Simulation summary

Within r²SCAN+rVV10, C4H8Cl2N8Zn in P21/c (at 6 GPa) is found to have a volume per atom of 9.3 Å³/atom. Experiment gives C4H8Cl2N8Zn (P21/c) at ambient pressure a volume of 12.12 Å³/atom (293 K, diffraction).
Within HSE06, Cl6Li2RbY in R-3 is found to have a calculated E_gap of 6.76 eV.